Rb6As2O15Cl2 (#166); r²SCAN+rVV10; enthalpy of formation: -1.3 eV atom⁻¹
RhNiNaAs2 (#119), non-spin-polarized; DFT-r2SCAN; enthalpy of formation: -0.5 eV atom⁻¹
KMnO2 (C2/m); r²SCAN+rVV10; cell volume per atom: 13 Å³ per atom
ThOsGe3 (I4mm); DFT-r2SCAN; D_calc: 10.79 g cm⁻³; E_coh per atom: 5.64 eV atom⁻¹; electronic DOS g(EF): 0.27 per eV per atom
VCrO4 (#9); r²SCAN+rVV10; max. atomic moment: 2.24 μB; saturation magnetization: 0.59 T; energy gain of the FM state over the most stable alternative spin configuration: 4 meV per magnetic atom; vs expt.: VCrO4 (Cmcm): ordered moment = 2.1 μB (powder, for Cr, 4.2 K, low-resolution neutron diffraction)
CrZnAsSe (P3m1); DFT-r2SCAN; enthalpy of formation: -0.5 eV atom⁻¹
SrCo4O8 (C2/m); r²SCAN+U; max. atomic moment: 1.03 μB; saturation magnetization: 0.00 T; energy gain of the FM state over the most stable alternative spin configuration: -20 meV per magnetic atom
LiCsSO4 (#173); DFT-r2SCAN; enthalpy of formation: -2.0 eV atom⁻¹
TlPd6Y (#225); DFT-r2SCAN; calculated bandgap energy: 0.0 eV
anatase TiO2 (I41/amd); r²SCANh; enthalpy of formation: -3.4 eV atom⁻¹; vs expt.: formation enthalpy = -3.246 eV/atom (anatase, 298 K)
BiBa2AgO6 (#148); DFT-PBE; enthalpy of formation: -1.4 eV atom⁻¹
MnBiO4 (#141); DFT-r2SCAN; cell volume per atom: 14 Å³ per atom
Co4FeY (#191); DFT-r2SCAN; enthalpy of formation: -0.1 eV atom⁻¹
AuI2 (#12); r²SCAN+D4; net spin moment: 0.0 Bohr magnetons per atom
MoNaF4 (#109); DFT-r2SCAN; cell volume per atom: 14 Å³ per atom
ScBaKH6 (#187), non-spin-polarized; DFT-r2SCAN; calculated lowest direct bandgap: 3.39 eV
CrMn3O8 (#12); r²SCAN+U; net spin moment: 0.4 Bohr magnetons per atom
RePa2 (#166); optB86b-vdW; net spin moment: 0.0 Bohr magnetons per atom
LiNaSiF6 (#149); r²SCANh; net spin moment: 0.0 Bohr magnetons per atom
chalcopyrite MnGeP2; r²SCAN+rVV10; net spin moment: 0.0 Bohr magnetons per atom
Cr3K4O6Cl7 (#2); DFT-r2SCAN; max. atomic moment: 2.34 μB; saturation magnetization: 0.07 T; energy gain of the FM state over the most stable alternative spin configuration: 0.0 meV per magnetic atom
CuCdO4H4 (#4); r²SCAN+D4; net spin moment: 0.0 Bohr magnetons per atom
MoKF4 (#71); DFT-PBE; net spin moment: 0.0 Bohr magnetons per atom
IrReO6 (R-3); DFT-r2SCAN; D_calc: 8.19 g cm⁻³; decomposition energy (negative if stable): 96 meV/atom; E_coh per atom: 5.15 eV atom⁻¹; electronic DOS g(EF): 0.19 per eV per atom